GeSb2Te4 (R3m, no. 160), isolated sheet, 1 layer; DFT-LDA (remark: doubtful); ionization energy 4.8 eV
YScInN3 (I4mm), C substituting for N (next to 4 In, 1 Sc and 1 Y), 1 in 15; HSEsol; calculated energy gap between occupied and unoccupied states 0.660 eV; net spin magnetic moment per cell 1 μB; highest spin magnetic moment among all atomic sites 0.550 μB
ZrTaSnS6, isolated sheet; DFT (r2SCAN); electronic density of states near the Fermi level (within about 0.4 eV) 0.254 states/eV per atom
In2Ga2As3Sb (Amm2); DFT (PBE); compression modulus 49 GPa
YSc2N3 (I4/mmm, no. 139); PET-OMAD-S+D3(BJ) (machine-learned potential); compression modulus 192 GPa
OsRuB4(110) slab (Pmm2, no. 25), 12.2 Å film; DFT (PBE) (remark: doubtful: it includes the strain energy of another functional's geometry); surface formation energy 2.0 J m-2
Mo2S3Se (Cm, no. 8), isolated sheet, 1 layer; HSE06@PBE (remark: doubtful); ionization energy 6.1 eV
PtSe2, As replacing Se (AsSe) in a sheet, 1 in 24; DFT (PBEsol); unit-cell edge length a 3.711 Å; thickness t measured between outermost atomic centres 2.640 Å; mean dopant-site bond length (CN = 3) 2.447 Å; per-atom area change ΔA/A_0 0.652 %
MgZnO2 (Cm), (010) surface, 8.2 Å film; DFT (PBEsol); average distance from each atom to its closest neighbor 1.922 Å; extent of the slab's atomic coordinates along the surface normal 6.558 Å; shortest nearest-neighbor distance 1.854 Å
ZnO (F-43m), neutral O vacancy, 32-atom cell, Zn-rich; DFT (PBEsol); E_f 0.8 eV
BiSbSe2Te (R3m); PBE+D3(BJ); unit-cell edge length a 4.166 Å; lattice constant c 28.72 Å; ρ 7.114 g/cm3; average distance from each atom to its closest neighbor 2.903 Å; average interlayer spacing 9.572 Å [measured: a = 4.16, c = 29.41 Å (powder XRD of crushed crystals)]
ScInGa2O6 (R3, no. 146); GW (G0W0@PBEsol); calculated electronic band gap 4.4 eV